When PbSnO3 (R3c) is calculated with HSE06@PBE, the calculated energy band gap is 2.68 eV. In experiments on PbSnO3 (Fd-3m), the band gap is 2.8 eV (powder, UV-vis diffuse reflectance).

We ran DFT-HSE06 on GeSi3 (P3m1) and found that its calculated energy band gap is 0.96 eV.

When a sheet of C (Fmmm) (5 layers) is calculated with DFT-HSE06, the calculated energy band gap is 0.00 eV. As measured, C (graphene, P6/mmm) has a band gap of 0.26 eV (film, epitaxial monolayer on SiC, substrate-induced gap).

When CaCl2 (Fm-3m) is calculated with DFT-PBEsol, the calculated energy band gap is 4.70 eV. Measurements on CaCl2 (Pnnm) find a band gap of 10.5 eV (single crystal, XPS and quantum yield).

When a sheet of Janus SnSSe (P3m1) (3 layers) is calculated with LDA (VWN), the calculated energy band gap is 0.55 eV. When SnSSe (alloy, P-3m1) is measured, the band gap is 1.59 eV (nanostructure, diffuse reflectance).

When HfSn2 (P6222) is calculated with DFT-PBEsol, the calculated energy band gap is 0.00 eV.

When the (0001) surface of Y2O3 (R-3c) (10.0 Å film) is calculated with HSE06@PBE, the calculated energy band gap is 3.80 eV. In the lab, bulk Y2O3 (cubic, Ia-3) shows a band gap of 5.6 eV.

When a two-dimensional crystal of orthorhombic molybdenum trioxide (1 layer) is calculated with HSE06@PBE, the calculated energy band gap is 3.23 eV. Experiment gives bulk MoO3 (orthorhombic alpha-MoO3, Pnma) a band gap of 3.2 eV.

When tetragonal germanium dioxide is calculated with DFT-PBE, the calculated energy band gap is 1.20 eV. When it is measured, the band gap is 4.68 eV (rutile).

When the (010) nickel trialuminide surface (P2_1/m) (7.2 Å film) is calculated with DFT-PBEsol, the calculated energy band gap is 0.00 eV. As measured, bulk NiAl3 (Pnma) has a band gap of 0 eV (metallic, no gap).

When a two-dimensional crystal of MoS2Se2W (Pm) (2 layers) is calculated with r²SCAN+rVV10, the calculated energy band gap is 0.90 eV. In experiments on MoS2Se2W (alloy, P63/mmc), the optical gap is 1.74 eV (nanostructure, UV-Vis absorbance).

We ran DFT-HSE06 on Ag2CsI3 (Cmcm) and found that its calculated energy band gap is 3.41 eV.

When the (11-20) sodium niobate surface (R3c) (10.8 Å film) is calculated with HSE06@PBE, the calculated energy band gap is 4.55 eV. In the lab, NaNbO3 (Pbcm) shows an optical gap of 3.5 eV (at an unstated temperature, by electron energy-loss spectroscopy, on a polycrystal).

We ran DFT-HSE06 on the (10-10) FeH8Mg2Sr surface (P-3m1) (11.7 Å film) (remark: doubtful) and found that its calculated energy band gap is 3.80 eV.

When a (11-20) surface slab of GaInN2 (about 8 Å thick (on the ordered crystal's own axes), with Sc for the outermost In) is calculated with DFT-PBEsol, the calculated energy band gap is 1.57 eV.

When the (010) surface of TiSiO4 (Cmmm) (12.6 Å film) is calculated with HSE03, the calculated energy band gap is 2.31 eV.